{"formula": "cubic KTaN2 (potassium tantalum nitride)", "sg": "Fd-3m, cubic", "xc": "r2SCAN meta-GGA", "lattice constant a [Å]": 8.851, "density [g/cm³]": 4.753, "mean distance to the nearest neighbour [Å]": 2.355}
{"formula": "In4SeS", "sg": "R-3m", "case": "at 2 GPa", "xc": "DFT (PBEsol)", "density of states within about 0.4 eV of the Fermi level [states/eV per atom]": 0.362}
{"formula": "Bi2OS2", "sg": "P4/nmm", "xc": "DD-PBE0", "theoretical band gap [eV]": 1.20, "experiment": "optical gap = 0.99 eV (from a Tauc plot that assumes a direct transition, at an unstated temperature, by diffuse reflectance, on a powder)"}
{"formula": "SnSi5N8", "sg": "Pm", "case": "+4.5% shear strain between [010] and [001]", "xc": "HSE06 hybrid DFT", "theoretical smallest direct gap [eV]": 4.811, "median energy of the optical transitions [eV]": 11.11, "energy relative to the unstrained cell [meV/atom]": 6.548, "shear stress [GPa]": 4.133}
{"formula": "trigonal KAg3CdC6N6", "sg": "P312, trigonal", "case": "+1% equibiaxial strain in (0001)", "xc": "MACE-MPA-0 (machine-learned potential)", "remark": "doubtful: it relaxed to a cell whose proportions differ from the given one's by over 8%", "energy relative to the unstrained cell [meV/atom]": 0.204, "mean in-plane stress, positive in tension [GPa]": 0.152}
{"formula": "δ-GaSe", "case": "applied [11-20]–[0001] shear of +1.2%", "xc": "HSE06+D3", "theoretical smallest direct gap [eV]": 1.925, "energy relative to the unstrained cell [meV/atom]": -0.343, "shear stress [GPa]": 0.065, "experiment": "GaSe (P63mc): band gap = 3.5 eV (film, 1 layer, 77 K, scanning tunnelling spectroscopy)"}
{"formula": "monoclinic intermetallic Co3Ni8", "sg": "C2/m, monoclinic", "xc": "EAM (force field)", "lowest optical phonon at the zone centre (negative if imaginary) [cm⁻¹]": 99.43}
{"formula": "tetragonal SrCrSi4O10", "sg": "P4/ncc, tetragonal", "xc": "PBEsol+SOC", "net moment [μB/atom]": 0.25}
{"formula": "tetragonal Hf5Te4 (hafnium telluride)", "sg": "I4/m, tetragonal", "xc": "r2SCAN meta-GGA", "lattice constant a [Å]": 10.70, "lattice constant c [Å]": 3.787, "density [g/cm³]": 10.74, "mean distance to the nearest neighbour [Å]": 2.923, "shortest distance from Hf to its first shell of neighbours [Å]": 2.902, "longest distance from Hf to its first shell of neighbours [Å]": 3.787}
{"formula": "2H-SnS2", "sg": "P-3m1", "xc": "GLLB-SC", "mean electron mass [m_e]": 0.49}
{"formula": "tetragonal MgSn4S5 (magnesium tin sulfide)", "sg": "I4/m, tetragonal", "xc": "DFT-LDA", "remark": "doubtful: it includes the strain energy of another functional's geometry", "energy of formation [eV/atom]": -0.68}
{"formula": "C2H6S2", "sg": "P212121", "case": "+4.5% shear strain between [100] and [010]", "xc": "r2SCAN+D3(BJ)", "mean distance to the nearest neighbour [Å]": 1.192, "shortest distance from C to its first shell of neighbours [Å]": 1.087, "longest distance from C to its first shell of neighbours [Å]": 1.092}
{"formula": "trigonal HfV2SSe5", "sg": "P3m1, trigonal", "case": "at the lattice parameters of HfZr2SSe5", "xc": "PBEsol+DMFT", "largest lasting moment of a d shell in the paramagnet [μB]": 1.376, "largest instantaneous moment of a d shell [μB]": 2.099, "mass enhancement of the quasiparticles": 2.392}
{"formula": "hexagonal ZnAl2B6 (zinc aluminum boride)", "sg": "P6/mmm, hexagonal", "xc": "HSE06 hybrid DFT", "bulk modulus [GPa]": 195}
{"formula": "CsMg2Hg2As3", "sg": "Pmmm", "xc": "r2SCAN meta-GGA", "volume [Å³/atom]": 27.4}
{"formula": "hexagonal CrWB4 (chromium tungsten boride)", "sg": "P6/mmm, hexagonal", "xc": "HSEsol", "net moment [μB/atom]": 0.41}
{"formula": "orthorhombic intermetallic SrPtSn2", "sg": "Cmcm, orthorhombic", "xc": "r2SCAN meta-GGA", "density of states within about 0.2 eV of the Fermi level [states/eV per atom]": 0.409}
{"formula": "trigonal Sn5Si10C", "sg": "P3m1, trigonal", "xc": "HSE06 hybrid DFT", "remark": "doubtful: it includes the strain energy of another functional's geometry", "energy of formation [eV/atom]": 0.30}
{"formula": "fergusonite YTaO4", "sg": "C2/c, monoclinic", "xc": "DFT (PBEsol)", "density [g/cm³]": 7.641, "mean distance to the nearest neighbour [Å]": 1.966, "lattice constant a [Å]": 6.937, "lattice constant b [Å]": 10.90, "lattice constant c [Å]": 5.042, "β of the conventional cell [°]": 130.4, "experiment": "b = 10.922 Å (powder X-ray diffraction, on the paper's own axes); YTaO4 (phase not stated): density = 7.5 g/cm³ (Nb-activated phosphor)"}
{"formula": "orthorhombic MgHg3S2Se2", "sg": "Fmm2, orthorhombic", "xc": "PET-OMat-S (machine-learned potential)", "shear modulus (Hill average) [GPa]": 15.89, "Young's modulus (Hill average) [GPa]": 42.77, "Poisson's ratio (Hill average)": 0.346, "longitudinal speed of sound in a polycrystal [km/s]": 3.262, "transverse speed of sound in a polycrystal [km/s]": 1.584, "elastic Debye temperature [K]": 174.9}
{"formula": "trigonal Co2Al2Si (cobalt aluminum silicide)", "sg": "P-3m1, trigonal", "xc": "HSE06 hybrid DFT", "bulk modulus [GPa]": 180}
{"formula": "rhombohedral intermetallic Cu5NiSn2", "sg": "R3m, rhombohedral", "xc": "DFT (PBEsol)", "energy of formation [eV/atom]": -0.01}
{"formula": "rhombohedral intermetallic BaCuZn2", "sg": "R3m, rhombohedral", "xc": "MS1", "energy of formation [eV/atom]": -0.18}
{"formula": "ZrRh2Cu", "sg": "I4/mmm", "xc": "DFT (PBEsol)", "energy of formation [eV/atom]": -0.53}